First-principles data

Within DD-RSH-CAM, Cs4AuHCl2 [P2/m] (uniaxial [010] strain of +1.5%, laterally clamped) is found to have a calculated smallest direct gap of 4.948 eV.
Within r²SCAN, BaAgBiSe3 [P21/m] is found to have a calculated smallest direct gap of 1.184 eV.
Ba3NF3 [P21/m] was studied in HSE06, where its calculated smallest direct gap equals 2.702 eV.
Pb4MgS5 [R-3m] (under 1 GPa) was studied in HSE06, where its calculated smallest direct gap equals 1.009 eV.
CdZn2SSe2 [Cm] (uniaxial [100] strain of +3%, laterally clamped) was studied in DD-r²SCANH, where its calculated smallest direct gap equals 2.338 eV.
2H-SiC [P63mc] (+0.8% biaxial strain in the (11-20) plane) was studied in r²SCAN0, where its calculated smallest direct gap equals 6.108 eV. As measured, unstrained SiC (3C, F-43m) has a smallest direct gap of 6.0 eV (298 K).
10H-ZnS (under biaxial strain of +1.5% in the (11-20) plane) was studied in DD-r²SCANH, where its calculated smallest direct gap equals 3.777 eV. Measurements on unstrained ZnS (sphalerite, F-43m) find a band gap of 3.7 eV (0 K).
KSrCO3F [P-6m2] (under biaxial strain of -2% in the (0001) plane) was studied in HSE06@PBE, where its calculated smallest direct gap equals 6.023 eV. As measured, unstrained KSrCO3F (P-6m2) has an optical gap of 6.36 eV (single crystal, UV transmission cut-off wavelength).
Within HSE06+D3(BJ), NbOCl2Br [C2/m] is found to have a calculated smallest direct gap of 3.210 eV.
tetragonal PbTiO3 was studied in rMS-RPBEl, where its calculated smallest direct gap equals 3.025 eV.
2H delafossite AgAlO2 (under biaxial strain of +0.75% in the (11-20) plane) was studied in M06-2X, where its calculated smallest direct gap equals 7.568 eV.
BaGeAs2O8 [C2/m] was studied in HSE06, where its calculated smallest direct gap equals 5.165 eV.
YSH [P63/mmc] (+2% biaxial strain in the (11-20) plane, other dimensions held) was studied in SCAN+rVV10, where its calculated smallest direct gap equals 2.450 eV.
Within HSE06, Lu2TeSeH2 [P-6m2] is found to have a calculated smallest direct gap of 2.175 eV.
Y2SnSe4 [C2/m] was studied in r²SCAN+D3(BJ)-ATM, where its calculated smallest direct gap equals 1.590 eV.
Within r²SCAN+D3(BJ)-ATM, LuAs2O4Cl [P4/mmm] (on the lattice of LuSb2O4Cl) is found to have a calculated smallest direct gap of 1.077 eV.
Cs6OTe2 [P-3m1] was studied in HSE06, where its calculated smallest direct gap equals 2.668 eV.
wurtzite CdSe [P63mc] was studied in HSE06, where its calculated smallest direct gap equals 1.530 eV. When it is measured, the band gap is 1.7 eV (hexagonal).
Mg3V2O8 [Cmce] (+1% biaxial strain in the (001) plane, other dimensions held) was studied in PBEsol, where its calculated smallest direct gap equals 3.328 eV. Experiment gives unstrained Mg3V2O8 (Cmce) an optical gap of 3.85 eV (fundamental absorption boundary, optical absorption).
Within HSE06, YSc3InN5 [Imm2] is found to have a calculated smallest direct gap of 1.774 eV.
K2TlVSe4 [I-42m] (under 1.5 GPa) was studied in RS-DDH, where its calculated smallest direct gap equals 2.329 eV.
Within HSE12, Ag2CdGeTe2Se2 [C2] (+1.5% biaxial strain in the (100) plane, other dimensions held) is found to have a calculated smallest direct gap of 0.928 eV.
Within HSE06, SrH2CaO2BrCl [Cm] is found to have a calculated smallest direct gap of 6.013 eV.
Within ωB97X, K4SSe [R-3m] is found to have a calculated smallest direct gap of 7.271 eV.